formula & symmetry & case & functional & remark & volume [Å³ per atom] & experimental value \\
\hline
YV$_2$Ga$_2$ & I4/mmm, #139 & external pressure of 20 GPa & PET-OMat-S (machine-learned potential) & - & 15.4 & - \\
HfPd$_2$Cu & I4/mmm, #139 & - & HSE06 hybrid DFT & - & 15.4 & - \\
LaYO3 & P-3m1 & - & PET-OMat-S (machine-learned potential) & - & 15.2 & - \\
Ga$_2$Al$_3$P$_4$As & Imm2, #44 & external pressure of 8 GPa & DFT-LDA & - & 18.8 & - \\
ScZrN$_2$ & C2/m, #12 & - & DFT (PBEsol) & - & 11.4 & - \\
Sc$_2$S$_3$ & R$\bar{3}$, #148 & external pressure of 1 GPa & SCAN+rVV10 & - & 21.2 & - \\
In$_2$GeS & I$\bar{4}$2d, #122 & - & r2SCAN meta-GGA & - & 27.8 & - \\
V2Co & I4/mcm & - & PET-OMat-S (machine-learned potential) & - & 12.7 & - \\
TaAu & Cmmm, #65 & - & HSEsol & - & 16.9 & - \\
ZrNbWPd & Immm, #71 & -2% uniaxial strain parallel to [010] & HSEsol & - & 16.7 & - \\
K2PtTe2 & Immm & - & DFT (PBEsol) & - & 31.6 & - \\
NbSnSeTe$_3$ & P3m1, #156 & - & r²SCAN+rVV10 & - & 28.0 & - \\
ZrTiN$_2$ & Pmmn, #59 & - & r²SCAN+D3(BJ) & - & 10.7 & - \\
PdAuIn$_2$ & P$\bar{3}$m1, #164 & (0001)-plane biaxial strain: -3% & r2SCAN meta-GGA & - & 20.8 & - \\
ramsdellite TiO2 & Pnma & - & GFN1-xTB (tight binding) & - & 9.8 & volume = 11.43 Å³/atom (diffraction) \\
In$_2$Ga$_3$NAs$_4$ & R3m, #160 & - & HSE06 hybrid DFT & - & 22.4 & - \\
InGaO$_2$ & P3m1, #156 & - & rVV10 & - & 15.3 & - \\
YMn₂GeSi & I4mm & - & SevenNet-0 (machine-learned potential) & - & 16.3 & - \\
Zn$_3$Cd & R$\bar{3}$m, #166 & - & r2SCAN meta-GGA & - & 16.5 & - \\
solid hydrogen peroxide (HO) & - & - & HSE06+D3 & - & 7.7 & volume = 8.24 Å³/atom (diffraction) \\
Hf$_2$TiGeC$_4$ & P3m1, #156 & - & MACE-MPA-0+D3(BJ) (machine-learned potential) & doubtful: it relaxed to a cell whose proportions differ from the given one's by over 8% & 13.7 & - \\
DyRu2P2 & I4/mmm & - & SevenNet-0 (machine-learned potential) & - & 15.8 & - \\
RbKNaP & F$\bar{4}$3m, #216 & - & DFT-LDA & - & 25.9 & - \\
HfPt2S2Se4 & Cm & - & optB88-vdW & - & 22.3 & - \\
Al$_5$AsSb$_4$ & R3m, #160 & external pressure of 1.5 GPa & PET-MAD-S 1.6 (machine-learned potential) & - & 27.4 & - \\
Ti$_4$C & Pm$\bar{3}$m, #221 & - & HSE06 hybrid DFT & - & 14.9 & - \\
L12 Ni$_3$Ge & Pm$\bar{3}$m, #221 & - & r2SCAN meta-GGA & - & 11.0 & - \\
TaVWRu & P4mm & -3% uniaxial strain along [110] & rev-vdW-DF2 & - & 15.0 & - \\
HfV$_3$P$_2$ & I4mm, #107 & (110)-plane biaxial strain: +1.5% & PET-OMAD-S (machine-learned potential) & - & 13.9 & - \\
MgZr3N & Pm-3m & - & MACE-MPA-0 (machine-learned potential) & - & 18.5 & - \\
full-Heusler TiRu$_2$Ga & - & - & SCAN & - & 13.8 & - \\
ScAuAg & P4/mmm, #123 & - & DFT (PBEsol) & - & 17.9 & - \\